ZrNa2Cs2S3Se in No. 1 was studied in PBEsol, where its average volume per atom equals 37 Å^3/atom. HgTe in No. 136 (+1% biaxial strain in the (001) plane) was studied in Stillinger-Weber (force field), where its lowest optical phonon frequency at Γ (imaginary shown as negative) equals 17.30 cm-1. Hf2BiNaO6 in No. 44 (+1% uniaxial strain along [001]) was studied in HSE06, where its lowest optical phonon frequency at Γ (imaginary shown as negative) equals 33.56 cm-1. Within mTASK, CuYOSe in No. 129 is found to have a computed energy band gap of 2.7 eV. Experiment gives CuYOSe (P4/nmm) a band gap of 2.58 eV (tetragonal layered LaCuOS-type, powder, diffuse reflectance). ThCr2Si2-type SrCo2Si2 in I4/mmm (-0.5% biaxial strain in the (001) plane) was studied in r²SCAN, where its a-axis lattice constant equals 3.884 Å, its unit-cell parameter c equals 10.93 Å, its D_calc equals 5.268 g/cm³, its average nearest-neighbor distance equals 2.426 Å, its min. Sr–1NN distance equals 3.193 Å and its maximum distance from Sr to its first-shell neighbors equals 3.353 Å. When unstrained SrCo2Si2 (I4/mmm) is measured, a = 3.974 Å (powder X-ray diffraction). Within r2SCAN+rVV10, Zn2Cd2Se3Te in No. 8 is found to have a formation enthalpy of -0.7 eV per atom. Within WC, Zn3CdSeTe3 in No. 160 (at 8 GPa) is found to have an average volume per atom of 25 Å^3/atom. Within MACE-MPA-0 (machine-learned potential), Zn2SeS in No. 160 is found to have a formation enthalpy of -0.4 eV per atom. CoRuTa in No. 194 was studied in PBEsol, where its bulk modulus equals 283 GPa. Within HISS, Pb2HgI3Cl in No. 8 is found to have a computed energy band gap of 2.9 eV. Ga3Cu2InO6 in No. 12 was studied in LDA, where its computed energy band gap equals 0.0 eV. Within PBEsol, Sr4Sb2O in No. 107 (+2.4% biaxial strain in the (001) plane, other dimensions held) is found to have an E_strained − E_unstrained of 11.34 meV atom⁻¹ and a half-trace of the in-plane stress tensor (compression negative) of 2.398 GPa. Within MACE-MPA-0 (machine-learned potential), AlGa5P2As4 in No. 146 is found to have an average volume per atom of 23 Å^3/atom. Sc4SiSe3 in No. 139 (-2% uniaxial strain along [100]) was studied in PET-OMAD-S (machine-learned potential), where its E_strained − E_unstrained equals 5.594 meV atom⁻¹ and its uniaxial stress (tension positive) equals -4.718 GPa. Within r²SCAN, BeCd2MgS4 in No. 6 is found to have a static εr of 9. CaIr2SiP in I4mm was studied in PET-OMat-S (machine-learned potential), where its lowest optical phonon frequency at Γ (imaginary shown as negative) equals 93.77 cm-1. Within r²SCAN, InTlSeCl6 in No. 82 (on the lattice of TlInSeBr6) (remark: without LO-TO splitting) is found to have a maximum zone-center phonon frequency (no LO-TO splitting) of 271 cm-1. Within vdW-DF2, ZnCd2S2Te in No. 44 is found to have an average volume per atom of 29 Å^3/atom. 2H delafossite AlAgO2 (-1% biaxial strain in the (0001) plane) was studied in HSE06, where its computed energy band gap equals 2.9 eV. As measured, unstrained AlAgO2 (Pna21) has a band gap of 2.83 eV. Cu2AgPS4 in No. 121 was studied in r²SCAN, where its average volume per atom equals 18 Å^3/atom. Within r²SCAN, VTi3C2Si2 in No. 156 (on the lattice of Ti3VC2Ge2) is found to have an average nearest-neighbor distance of 2.245 Å and a mean bond length between the Si site and its 12 nearest neighbours of 2.871 Å. Within LDA, KBC in No. 187 (remark: doubtful: the smearing may have much effect on the result; without LO-TO splitting) is found to have a maximum zone-center phonon frequency (no LO-TO splitting) of 951 cm-1. Ga3YN4 in No. 25 (on the lattice of InGa3N4) was studied in BEEF-vdW (remark: without LO-TO splitting), where its maximum zone-center phonon frequency (no LO-TO splitting) equals 677 cm-1. Within PBEsol, Hg5S2Se2Te in No. 44 is found to have a bulk modulus of 52 GPa. Within PET-OMAD-S (machine-learned potential), Rb3NaAuICl2 in Pm is found to have a lowest optical phonon frequency at Γ (imaginary shown as negative) of 27.81 cm-1. Within HSE06, Ni2CuAgO4 in No. 187 is found to have a net magnetization of 0.2 μB/atom. Within HLE17, SiWO5 in No. 38 is found to have a density of states N(E) averaged over approximately EF ± 0.2 eV of 0.186 states/eV per atom. Within LDA, BiInY6O2 in No. 225 is found to have an average volume per atom of 20 Å^3/atom. Within PBEsol, HgZnCu4Cd2Ba2 in No. 21 is found to have a formation enthalpy of -0.1 eV per atom. Within MS2, Al4NPAs2 in No. 111 (+2% biaxial strain in the (001) plane, other dimensions held) is found to have an E_strained − E_unstrained of 9.858 meV atom⁻¹ and a half-trace of the in-plane stress tensor (compression negative) of 4.227 GPa. Within PBEsol, LiHfRhGe in F-43m is found to have a formation enthalpy of -0.8 eV per atom. Within WC, Zn2Cd4Ca in No. 139 is found to have a density of states N(E) averaged over approximately EF ± 0.2 eV of 0.289 states/eV per atom.